- BaCu2SnSe4 [I222]: r²SCAN+rVV10 mean atomic volume 26.7 Å^3/atom; vs observed: BaCu2SnSe4 (Ama2): volume = 26.37 Å³/atom (298 K, diffraction)
- CoTaTe4 [Pmn21, no. 31]: r²SCAN+rVV10 mean atomic volume 25.5 Å^3/atom
- Ni3GaB [P63/mmc, no. 194]: r²SCAN mean atomic volume 10.4 Å^3/atom
- Sc6RhIn2 [P-62m, no. 189]: r²SCAN mean atomic volume 22.6 Å^3/atom
- Cr3Rh4 [C2/m]: r²SCAN mean atomic volume 13.6 Å^3/atom
- Rb3Ca2MgCl9 [P-3m1]: r²SCAN+rVV10 mean atomic volume 28.2 Å^3/atom
- SrAl2H2 [P-3m1, no. 164]: r²SCAN mean atomic volume 16.9 Å^3/atom; vs observed: volume = 16.75 Å³/atom (diffraction)
- MnP4O12 [P21, no. 4]: r²SCAN+U mean atomic volume 13.9 Å^3/atom
- Fe3GaAs [P-6m2]: r²SCAN mean atomic volume 14.0 Å^3/atom
- Zr4PS5 [C2/m, no. 12]: r²SCAN mean atomic volume 21.2 Å^3/atom
- Li2MgHfS4 [I-4m2, no. 119]: r²SCAN mean atomic volume 17.6 Å^3/atom
- TaCoNiPt [Pmmm, no. 47]: r²SCAN mean atomic volume 13.2 Å^3/atom
- NaGaS2 [I-42d, no. 122]: r²SCAN mean atomic volume 22.8 Å^3/atom
- Nb6FeRh [I4/mmm, no. 139]: r²SCAN mean atomic volume 16.8 Å^3/atom
- C18H28CuF2N4O6 [P-1, no. 2]: r²SCAN+rVV10 mean atomic volume 8.9 Å^3/atom
- Rh3PbH [Pm-3m, no. 221]: r²SCAN mean atomic volume 13.1 Å^3/atom
- Y2V4Si3C3 [C2/c, no. 15]: r²SCAN mean atomic volume 13.2 Å^3/atom
- YGeS [P4/nmm, no. 129]: r²SCAN mean atomic volume 20.9 Å^3/atom
- Ca2ZrVO6 [C2/m, no. 12]: r²SCAN+U mean atomic volume 11.9 Å^3/atom
- Fe2CoInN [P4/mmm, no. 123]: r²SCAN mean atomic volume 11.6 Å^3/atom
- ZrTa2C2 [Immm, no. 71]: r²SCAN mean atomic volume 13.9 Å^3/atom
- Li3Ba2CdBi4 [P-4m2, no. 115]: r²SCAN+rVV10 mean atomic volume 28.5 Å^3/atom
- Na2UTiS4 [P2/m, no. 10]: r²SCAN mean atomic volume 21.1 Å^3/atom
- RbCoTiS3 [P21/m, no. 11]: r²SCAN mean atomic volume 21.7 Å^3/atom
- Rb2LiNbS4 [Fddd]: r²SCAN+rVV10 mean atomic volume 28.5 Å^3/atom; vs observed: Rb2LiNbS4 (P-1): volume = 27.91 Å³/atom (diffraction)
- YZr6Sn4 [R-3m, no. 166]: r²SCAN mean atomic volume 23.5 Å^3/atom
- Ca2TaN3 [Cmc21, no. 36]: r²SCAN mean atomic volume 14.2 Å^3/atom
- V4CP2N [P-3m1]: r²SCAN mean atomic volume 11.0 Å^3/atom
- Ta5NbRh2 [P-4m2, no. 115]: r²SCAN mean atomic volume 17.0 Å^3/atom
- Ba2MgIn [Cmcm]: r²SCAN mean atomic volume 38.7 Å^3/atom
- Hg3ZrS2Cl6 [P-3m1, no. 164]: r²SCAN+rVV10 mean atomic volume 27.7 Å^3/atom; vs observed: Hg3ZrS2Cl6 (P21/c): volume = 26.16 Å³/atom (diffraction)
- Ni8RhIr2 [C2/m, no. 12]: r²SCAN mean atomic volume 11.7 Å^3/atom